Calculated properties

SrNiSn2Si in I4mm by PET-OMat-S (machine-learned potential) => bulk modulus 65 GPa
CoPSe in Pmn21 by HSE06 (remark: doubtful) => calculated smallest direct gap 1.748 eV
AgCu2PS4 in Pmn21, under biaxial strain of -0.8% in the (001) plane by HSE06 => calculated smallest direct gap 2.631 eV
r-BN, -2% [11-20] uniaxial strain by LDA (VWN) => calculated smallest direct gap 4.585 eV [lab value: BN (hexagonal (h-BN), P63/mmc): smallest direct gap = 6.4 eV (film, 300 K, photocurrent spectroscopy)]
TaMo2SiC4 in P3m1 by r2SCAN => resistivity at 300 K 49.0 μΩ cm
RhSn2 in I4/mcm, under biaxial strain of +2% in the (001) plane by HSE06 => volume 19.9 Å³/atom [lab value: unstrained RhSn2 (I4/mcm): volume = 19.25 Å³/atom (diffraction)]
Mo4GaGe in P4/mmm by MACE-MPA-0 (machine-learned potential) => lowest optical phonon at the zone centre (negative if imaginary) 91.94 cm⁻¹
P2Se in P21/m, +1.5% biaxial strain parallel to (001), zero out-of-plane strain by r2SCAN+D3(BJ) => mean distance to the nearest neighbour 2.277 Å, shortest distance from Se to its first shell of neighbours 2.325 Å, longest distance from Se to its first shell of neighbours 2.325 Å
TaNbAsSb in Imm2 by PET-OMat-S (machine-learned potential) => volume 19.7 Å³/atom
K2AcSbTe4 in P2/m by r2SCAN => lowest optical phonon at the zone centre (negative if imaginary) -37.45 cm⁻¹, mean electronic relative permittivity 7.643, long-wavelength refractive index (mean over directions) 2.765
Si5Se7 in C2/m by HISS (remark: doubtful: it relaxed to a cell whose proportions differ from the given one's by over 8%) => volume 23.0 Å³/atom
Cs2KI3 in P-3m1 by PET-MAD-S 1.6 (machine-learned potential) => elastic constant C44 9.14 GPa, Poisson's ratio (Hill average) 0.257, longitudinal speed of sound in a polycrystal 2.177 km/s, transverse speed of sound in a polycrystal 1.244 km/s, elastic Debye temperature 109.3 K